Computed values

According to r2SCAN, B1 PbSe(0 0 1) (12.3 Å film) has an ionization energy of 4.5 eV. At the PBEsol level, the (010) surface of In4P3As [Cm] (6.3 Å film) shows an ionization energy of 5.4 eV. According to rev-vdW-DF2, the (11-20) surface of SnGe5 [P3m1] (6.3 Å film, hydrogen-capped) has an ionization energy of 4.8 eV. When NaI (Fm-3m) is measured, the ionisation energy is 7.26 eV (photoelectric threshold). At the PBE level, NaI(1 1 0) [Fm-3m, cubic] (4.5 Å film) (remark: doubtful: the cell isn't fully relaxed) shows an ionization energy of 5.8 eV. At the r2SCAN level, an ultrathin sheet of BAs [P6_3/mmc, hexagonal] (1 layer) shows an ionization energy of 5.1 eV. At the PBE level, Ga2AlIn3P3As3(0 1 0) [Cm, monoclinic] (18.3 Å film) shows an ionization energy of 4.8 eV. According to PBEsol, Al3P2As(1 0 0) [Imm2, orthorhombic] (5.9 Å film) has an ionization energy of 5.5 eV. According to r2SCAN, the (11-20) surface of wurtzite SiGe [P63mc] (11.9 Å film, hydrogen-capped) has an ionization energy of 4.6 eV. At the PBE level, Ti2LaKO6(1 0 0) [I-42m, tetragonal] (8.2 Å film) shows an ionization energy of 6.1 eV. According to PBEsol, a (0 1 0)-oriented surface of sinoite (Si2N2O) (8.3 Å film) has an ionization energy of 6.6 eV. At the LAK level, the (010) surface of Al5P2As2Sb [Imm2] (8.1 Å film) shows an ionization energy of 5.1 eV. In experiments on ZnO (P63mc), the ionisation energy is 7.3 eV (n-type, depends on adsorbed gases). At the PBE0@PBE level, ZnO(1 1 0) [F-43m, cubic] (6.5 Å film) shows an ionization energy of 7.9 eV. At the PBE level, SnLi2F6(10-10) [P-31m, trigonal] (8.7 Å film) shows an ionization energy of 8.9 eV. In experiments on SnS2 (P-3m1), the ionisation energy is 6.44 eV (single crystal, 300 K, slight surface contamination, possible band bending, XPS). According to r2SCAN+rVV10, a sheet of 2H-SnS2 [P-3m1] (4 layers) has an ionization energy of 6.9 eV. According to PBE, AlInO3(0 0 1) [C2/m, monoclinic] (17.6 Å film) has an ionization energy of 6.3 eV. According to r2SCAN, the (0001) surface of geikielite (MgTiO3) [R-3] (9.2 Å film) has an ionization energy of 6.0 eV. According to r2SCAN, ordered Zn0.5Cd0.5O(1 1 0) [P4/mmm, tetragonal] (11.5 Å film) has an ionization energy of 4.6 eV. According to HSE06@PBE, SnPbSeTe(11-20) [R3m, rhombohedral] (6.6 Å film) has an ionization energy of 4.7 eV. At the r2SCAN level, CaFCl(11-20) [P6_3/mmc, hexagonal] (5.9 Å film) shows an ionization energy of 6.9 eV. At the r2SCAN level, ordered CdSe0.5Te0.5(11-20) [P3m1, trigonal] (8.9 Å film) shows an ionization energy of 5.8 eV. At the r2SCAN level, AgKBr2(10-10) [P-3m1, trigonal] (7.3 Å film) shows an ionization energy of 5.7 eV. Experiment gives GeS (orthorhombic layered, Pnma) an ionisation energy of 5.74 eV (XPS). At the optB88-vdW level, a sheet of orthorhombic GeS [Pnma] (3 layers) shows an ionization energy of 5.1 eV. At the PBE+D3(BJ) level, an ultrathin sheet of Ga3InSe2S2 [Pm, monoclinic] (1 layer) shows an ionization energy of 6.0 eV. According to r2SCAN, AlSc5N6(1 0 0) [C2/m, monoclinic] (6.6 Å film) has an ionization energy of 3.4 eV. At the HSE06@PBE level, AlGa2AsSb2(1 0 0) [Imm2, orthorhombic] (4.3 Å film) shows an ionization energy of 5.3 eV. According to HSE06@PBE, an ultrathin sheet of ZrSSe [P3m1, trigonal] (3 layers) has an ionization energy of 6.3 eV. At the LDA level, an ultrathin sheet of BiSbSeTe2 [R3m, rhombohedral] (2 layers) (remark: doubtful) shows an ionization energy of 5.0 eV. At the rVV10 level, an ultrathin sheet of SnSb2Se2Te2 [R3m, rhombohedral] (1 layer) (remark: doubtful) shows an ionization energy of 5.3 eV. At the vdW-DF-cx level, scheelite-type ZrGeO4(0 0 1) (10.5 Å film) shows an ionization energy of 7.4 eV. At the PBEsol level, Zn3Cd2S3Te2(11-20) [R3m, rhombohedral] (4.1 Å film) shows an ionization energy of 5.8 eV. At the PBEsol level, hexagonal Li3P(10-10) (7.3 Å film) shows an ionization energy of 3.8 eV. At the r2SCAN level, a (110)-cut slab of SiS2 (about 14 Å thick) shows an ionization energy of 7.1 eV.